ordered Mg5.75Zn0.25SbAsN2 in No. 25 | HSE | theoretical bandgap energy 1.42 eV
Sc3MgC2 in No. 194 | r²SCAN | magnetic moment 0.00 Bohr magnetons per atom
SrMo2(PO4)3 in No. 2 | r2SCAN+U | incompressibility 56 GPa
LaBiMnO6 in No. 163 | HSE | theoretical bandgap energy 3.64 eV
Fe7Ge4 in No. 63 | r²SCAN (remark: the magnetic order is undecided) | maximum atomic magnetic moment μ_max 2.80 μB | magnetisation μ0M 1.03 T | magnitude of the spin polarization at the Fermi level 60 % | min(E_non-FM) − EFM -1 meV per magnetic atom
Au5Bi2Sb4(01-16) slab in No. 164 | LDA | vacuum work function 4.63 eV
Ca3Al2Hf2SiO12 in No. 142 | an estimate of Ce³⁺'s light (PBEsol ΔSCF and a learned potential's force constants, scaled to measurement) | estimated Ce³⁺ 5d–4f photoluminescence (PL) energy 2.72 eV
VSb2 in I4/mcm | r²SCAN | shear modulus 36 GPa | modulus of elasticity in tension 91 GPa
Ni7Cu5 in No. 173 | r²SCAN | ΔHf 0.04 eV/atom
C49 titanium disilicide(131) slab | GGA-PBEsol | vacuum work function 4.48 eV; vs measured: TiSi2 (Fddd): work function = 3.95 eV
beta-gallium(III) oxide, H_i center | derived from HSE06, and from a hydrogen-like model (on r2SCAN's band mass), and from the study of a defect (r2SCAN, against HSE06's band edges) | energy of formation of singly positively charged hydrogen with the Fermi energy at the hydrogen donor level 1.96 eV
Ag4TiSnS6 in No. 143 | r²SCAN | incompressibility 72 GPa
BiGeTe3 in No. 162 | r2SCAN+rVV10 | ΔHf -0.19 eV/atom
LiMg3Ga3Te8 in No. 7 | r²SCAN | incompressibility 30 GPa
IrAl2 in No. 225 | r²SCAN | shear modulus 46 GPa | modulus of elasticity in tension 126 GPa
KCuZrSe3 in No. 63 | GGA-PBEsol | incompressibility 36 GPa
HfTi2Sn3B2O9N2 in No. 149 | HSE | theoretical minimum vertical gap between the valence and conduction bands 2.81 eV | theoretical E_gap with SO coupling 2.39 eV
TaW3TcO15 in No. 4 | r²SCAN | ΔHf -2.22 eV/atom
CaAuTlIn in No. 51 | r²SCAN | magnetic moment 0.00 Bohr magnetons per atom
Ca3V17O20 in C2/m | r2SCAN+U | incompressibility 174 GPa
ordered InAs0.25P0.75(120) slab in No. 31 | r2SCAN+rVV10 | γ_surf 0.72 J/m²
In2AlSb3(116) slab in No. 119 | r2SCAN+rVV10 | VBM depth below vacuum 4.88 eV
Ta6WN7 in No. 174 | r²SCAN | incompressibility 367 GPa
LiMg7GeV15O32 in No. 146 | r2SCAN+U | V/N 10.6 Å³ per atom